DFT results

Crystal, Symmetry, Case, experiment, Method, Remark, Result
tetragonal Hf₃Si(211), "P4₂/n, tetragonal", -, -, DFT-r2SCAN, -, surface energy γ 2.19 J/m2
TiBe16Ge15As32, P-4, -, -, r²SCANh, -, calculated Eg 1.23 eV
monoclinic dibarium trisilicate (Ba₂Si₃O₈), "P2₁, monoclinic", -, -, an estimate of Ce³⁺'s light (PBEsol ΔSCF and a learned potential's force constants), -, estimated Ce³⁺ Stokes shift 0.21 eV; estimated spectral width of each of the two luminescence bands of trivalent cerium at 300 K 184 meV
MAX-phase Ti₂GaC, -, dilute Si impurity, -, DFT-PBEsol, -, enthalpy of solution of Si substituting for C 1.58 eV; ΔH_sol(Si on C site) at saturation 3.10 eV; change in supercell volume on replacing one carbon atom with silicon 11.6 Å3
monoclinic PbGeS₂, "P2₁/m, monoclinic", -, -, r²SCAN+rVV10, -, calculated density 6.00 g/cm^3; formation energy with respect to competing phases 86 meV atom⁻¹; cohesion energy 3.76 eV per atom
monoclinic LaAlGe₂O₇, "P2₁/c, monoclinic", -, -, DFT-r2SCAN, -, shear modulus G 63 GPa; Young's modulus 164 GPa
orthorhombic ordered Hg₀.₂₅Cd₀.₇₅O, "Pmn2₁, orthorhombic", -, -, DFT-r2SCAN, -, cell volume per atom 16.6 Å³/atom
orthorhombic TiCuAl(011), "Amm2, orthorhombic", -, -, DFT-r2SCAN, -, surface energy γ 1.90 J/m2
cubic MgCu₄In, "F-43m, cubic", H at an interstitial site, -, DFT-r2SCAN, -, binding energy of a single interstitial H atom -0.29 eV; change in cell volume induced by one extra hydrogen atom 3.8 Å3; change in total magnetization of the cell upon insertion of one H atom 0.00 μB
lammerite (copper arsenate), "P2₁/c, monoclinic", (011) surface plane, -, DFT-r2SCAN, may be polar, surface energy γ 0.81 J/m2
ErNiAl2, Cmcm, -, -, DFT-r2SCAN, -, "current spin polarization (I_maj − I_min)/(I_maj + I_min) 0.00 %; minimum directional plasma frequency 3.17 eV; largest plasma energy ħω_p along any direction 4.88 eV; resistivity–mean free path product 17.2 10⁻¹⁶ Ω m²; resistivity × electron MFP, best axis 11.8 10⁻¹⁶ Ω m²; ρλ along the worst axis 25.8 10⁻¹⁶ Ω m²"
monoclinic PbTi₉O₂₀, "C2/m, monoclinic", -, -, DFT-r2SCAN, -, cell volume per atom 10.8 Å³/atom
antiperovskite Ca₃SnO, -, -, -, DFT-HSE06, -, net spin moment 0.00 Bohr magnetons per atom
monoclinic CuAlSeS, "Cc, monoclinic", -, -, "derived from HSE06, and from the study of doping limits (r²SCAN, against HSE06's band edges)", -, separation of the n-type and p-type Fermi-level pinning energies 1.59 eV
Nb21S8, I4/m, -, -, DFT-r2SCAN, -, net spin moment 0.00 Bohr magnetons per atom
trigonal Sc₂Ir₃Al(10-12), "P-3m1, trigonal", -, -, DFT-r2SCAN, -, work function φ 4.33 eV
half-Heusler MgNiBi, -, -, -, DFT-r2SCAN, -, shear modulus G 39 GPa; Young's modulus 101 GPa
tetragonal Sr₈Bi₅Br, "I-4, tetragonal", -, -, G0W0 with spin-orbit coupling, -, calculated Eg 0.81 eV
monoclinic Pt₃Si, "C2/m, monoclinic", F at an interstitial site, -, DFT-r2SCAN, with the framework broken, binding energy of a single interstitial F atom 0.22 eV
rhombohedral Bi₂AsTe(21-34), "R-3m, rhombohedral", -, -, r²SCAN+rVV10, -, surface energy γ 0.37 J/m2
chalcopyrite BeSiP₂, -, -, -, DFT-HSE06, -, minimum site-exchange energy of two unlike atoms 1.15 eV
NaNbO3, Pmc21, -, "optical gap = 3.52 eV (at an unstated temperature, from a diffuse-reflectance Tauc plot, on a powder)", DFT-HSE06, -, calculated Eg 3.83 eV
hexagonal Na₃Ca₃AlSb₄, "P6₃mc, hexagonal", -, -, DFT-HSE06, -, calculated minimum direct energy gap 1.00 eV
cubic YGa₁₂Al₃P₁₆, "I-43m, cubic", -, -, r²SCANh, -, net spin moment 0.00 Bohr magnetons per atom